First-principles data

Q: What does r²SCAN+rVV10 give for Cs2Cu2SnS4 [Fddd]?
A: The V/N is 30 A^3/atom.

Q: What does r2SCAN give for BiAl(BO3)2 [R-3c]?
A: The formation energy from the elements is -2.5 eV atom⁻¹.

Task: estimate the r²SCAN+U result for NiCoO2 [R-3m].
Answer: formation energy from the elements -0.9 eV atom⁻¹

Q: What does r²SCAN+rVV10 give for Ba3AlN3 [P21/c]?
A: The V/N is 19 A^3/atom.

Task: estimate the r2SCAN result for Sr3P2O [P4/mbm].
Answer: calculated band-gap energy 0.7 eV

Task: estimate the DD-r²SCANH with spin-orbit coupling result for Rb2MgZnF6 [P4/mmm].
Answer: Eg^dir − Eg (DD-r2SCANH) 1.12 eV

Task: estimate the r²SCAN+rVV10 result for NaSrBi6 [Fm-3m].
Answer: V/N 31 A^3/atom

Q: What does r²SCAN+rVV10 give for Mg4Cd10SnTe16 [I-42m]?
A: The magnetic moment per atom is 0.0 μ_B/atom.

Q: What does HSE06 give for Ca15OsO16 [Cmmm]?
A: The calculated band-gap energy is 3.1 eV.

Task: estimate the r2SCAN result for the (210) facet of V3Co4Be7Si [Fm-3m].
Answer: surface energy per unit area 2.8 J/m2

Q: What does PBEsol give for ZrGeSb [P4/nmm]?
A: The D_calc is 7.69 g/cm^3 and the N(EF) is 0.33 per eV per atom.

Task: estimate the r2SCAN result for Mg26O25 [P4/mmm].
Answer: D_calc 3.53 g/cm^3, energy relative to competing phases 22 meV atom⁻¹, atomisation energy per atom 5.16 eV atom⁻¹ and N(EF) 0.01 per eV per atom

Task: estimate the r2SCAN result for the (110) facet of HfZr2P [P42/n].
Answer: surface energy per unit area 1.9 J/m2

Q: What does r2SCAN give for BaB8C2N6 [Pnnm]?
A: The formation energy from the elements is -1.0 eV atom⁻¹.

Q: What does r2SCAN give for CdSeS [Pmn21]?
A: The hydrogenic acceptor ionization energy EA is 67.6 meV, the acceptor Bohr radius is 7.0 angstrom, the shallow-donor binding energy in the hydrogenic effective-mass approximation is 37.2 meV, the aB* of a hydrogen-like donor is 13.2 angstrom and the static relative permittivity εr screening a point charge is 14.4.

Experiment gives NdBO3 (Pnma) a volume of 11.73 Å³/atom (diffraction).
Q: What does r2SCAN give for NdBO3 [Pnma]?
A: The V/N is 12 A^3/atom.

Task: estimate the r2SCAN result for the (110) facet of TaRh2Pt [P4/mmm].
Answer: surface energy per unit area 2.8 J/m2

Q: What does r2SCAN give for HfTi4N5 [I4/m]?
A: The magnetic moment per atom is 0.0 μ_B/atom.

Task: estimate the r²SCAN+rVV10 result for AlSiTe3 [P-31m].
Answer: magnetic moment per atom 0.0 μ_B/atom

Q: What does r2SCAN give for Mg2ZrO4 [P4122]?
A: The G is 73 GPa and the E is 188 GPa.

Q: What does r2SCAN give for a neutral La vacancy defect (Vac_La) in La3Ag4Zn2As6 [P31m]?
A: The change in total cell magnetization due to one vacancy is 0.00 μB.

Task: estimate the r2SCAN result for AlF3 [P-1].
Answer: G 64 GPa and E 133 GPa

Q: What does HSE06+D3 give for K7AsS2 [Imma]?
A: The formation energy from the elements is -0.9 eV atom⁻¹.

Q: What does r2SCAN give for the (110) facet of Ba3O(O2)2 [I4mm]?
A: The ionization potential is 3.1 eV.